Formula; Space group; Case; Method; Remark; Result; experiment
Co₃Cu; P6̄m2, hexagonal; -; PET-OMat-S (machine-learned potential); -; "second-order elastic constant C44 60.56 GPa; Poisson's ratio (Hill) 0.306; longitudinal sound speed in the polycrystalline material 5.510 km/s; speed of sound (shear waves, polycrystal) 2.911 km/s; elastic-constant Debye temperature T_D 434.7 K"; -
FeCo9Ni2; P3m1; -; EAM (force field); -; "second-order elastic constant C44 58.46 GPa; Poisson's ratio (Hill) 0.339; longitudinal sound speed in the polycrystalline material 5.469 km/s; speed of sound (shear waves, polycrystal) 2.699 km/s; elastic-constant Debye temperature T_D 404.1 K"; -
K₂MnBr₄; I4/mmm, tetragonal; -; MACE-MPA-0 (machine-learned potential); not the ground state; "second-order elastic constant C44 6.47 GPa; Poisson's ratio (Hill) 0.307; longitudinal sound speed in the polycrystalline material 2.936 km/s; speed of sound (shear waves, polycrystal) 1.550 km/s; elastic-constant Debye temperature T_D 158.8 K"; -
ordered Cd₀.₂Zn₀.₈S₀.₄Se₀.₆; I4̄m2, tetragonal; -; PET-OMat-S (machine-learned potential); -; "second-order elastic constant C44 34.31 GPa; Poisson's ratio (Hill) 0.305; longitudinal sound speed in the polycrystalline material 4.375 km/s; speed of sound (shear waves, polycrystal) 2.317 km/s; elastic-constant Debye temperature T_D 269.8 K"; -
HfTa₂CrC₃; R3m, rhombohedral; -; PET-OMat-S (machine-learned potential); -; "second-order elastic constant C44 106.3 GPa; Poisson's ratio (Hill) 0.267; longitudinal sound speed in the polycrystalline material 5.660 km/s; speed of sound (shear waves, polycrystal) 3.190 km/s; elastic-constant Debye temperature T_D 461.7 K"; -
NaCrS₂; P3̄m1, trigonal; on the lattice of NaRhS2; r²SCAN; -; "second-order elastic constant C44 38.94 GPa; highest spin magnetic moment among all atomic sites 2.946 μB; Poisson's ratio (Hill) 0.233; longitudinal sound speed in the polycrystalline material 6.321 km/s; speed of sound (shear waves, polycrystal) 3.729 km/s; elastic-constant Debye temperature T_D 471.4 K"; unstrained NaCrS2 (O3-type layered, rhombohedral, R-3m): ordered moment = 3 μB (for Cr, quoted experimental value)
Mg₃MnN₂O; P4/mmm, tetragonal; -; CHGNet 0.3.0 (machine-learned potential); -; "second-order elastic constant C44 37.38 GPa; Poisson's ratio (Hill) 0.286; longitudinal sound speed in the polycrystalline material 6.548 km/s; speed of sound (shear waves, polycrystal) 3.586 km/s; elastic-constant Debye temperature T_D 532.1 K"; -
La3CuHfSe7; P63; -; PET-OMat-S (machine-learned potential); -; "second-order elastic constant C44 19.68 GPa; Poisson's ratio (Hill) 0.329; longitudinal sound speed in the polycrystalline material 3.356 km/s; speed of sound (shear waves, polycrystal) 1.693 km/s; elastic-constant Debye temperature T_D 188.9 K"; -